As measured, CdCr2Se4 (Fd-3m) has a saturation moment per atom of 0.771 μB (spinel, 4 K). When spinel CdCr2Se4 is calculated with rVV10, the magnetization M is 0.9 μB/atom. When MnSe2 (Pa-3) is measured, the formation enthalpy is -40 kcal/mol. We ran revTPSS on pyrite-type MnSe2 and found that its formation energy per atom is -0.3 eV atom⁻¹. As measured, La4FeSb2S10 (phase not stated) has an optical gap of 1.0 eV. We ran r2SCAN0 on orthorhombic La4FeSb2S10 (#57) and found that its computed electronic band gap is 3.1 eV. We ran r2SCAN+D4 on monoclinic NaLiHSiB3O8 (#14) and found that its computed electronic band gap is 6.1 eV. Experiment gives Mg2Pb (Fm-3m) a Debye temperature of 275 K (from elastic constants, from measured elastic constants). We ran SCAN on antifluorite Mg2Pb and found that its P-wave velocity is 3.89 km s⁻¹, its S-wave velocity V_S is 2.35 km s⁻¹ and its Debye temperature (Θ_D) is 260 K. We ran r2SCANh on Ca4PrO(BO3)3 (Cm) (remark: 4f levels left out) and found that its computed electronic band gap is 5.9 eV. When Be2SiO4 (R-3) is calculated with revPBE, the ε_∞ is 2.86. In experiments on TbMnO3 (Pnma), the static permittivity is 19.85 (single crystal, along c, 5 K, infrared reflectivity). When orthorhombic TbMnO3 (#62) is calculated with PBE+D3, the low-frequency dielectric constant is 22. We ran BEEF-vdW on B1 BaSe and found that its isotropic modulus of rigidity is 20.9 GPa, its tensile modulus (isotropic) is 52.0 GPa, its Poisson's ratio (polycrystalline average) is 0.246, its single-crystal elastic constant C11 is 77.2 GPa, its single-crystal elastic constant C12 is 12.6 GPa and its single-crystal elastic constant C13 is 12.6 GPa. Experiment gives EuTe (Fm-3m) a C11 of 93.6 GPa (single crystal, 77.6 K, ultrasonic velocities) and a C12 of 6.7 GPa (single crystal, 77.6 K, ultrasonic velocities). When rock-salt EuTe (#225) is calculated with vdW-DF-cx, the isotropic modulus of rigidity is 26.3 GPa, the tensile modulus (isotropic) is 64.2 GPa, the Poisson's ratio (polycrystalline average) is 0.223, the single-crystal elastic constant C11 is 110 GPa, the single-crystal elastic constant C12 is 2.7 GPa and the single-crystal elastic constant C13 is 2.7 GPa. Experiment gives TlSbS2 (P-1) a = 6.123, b = 6.293, c = 11.838 Å (on the paper's own axes). We ran HSE06+D3 on weissbergite (TlSbS2) (#2) and found that its lattice parameter a is 6.043 Å, its b lattice parameter is 6.212 Å, its lattice constant c is 11.618 Å, its α is 101.69 °, its ∠(a, c) is 97.94 ° and its unit-cell parameter γ is 104.17 °. Experiment gives BaTiO3 (P4mm) a smallest direct gap of 3.05 eV (tetragonal, single crystal, 298 K, from k^2 extrapolation, optical absorption edge). We ran r2SCANh on tetragonal BaTiO3 and found that its computed direct band gap is 3.57 eV.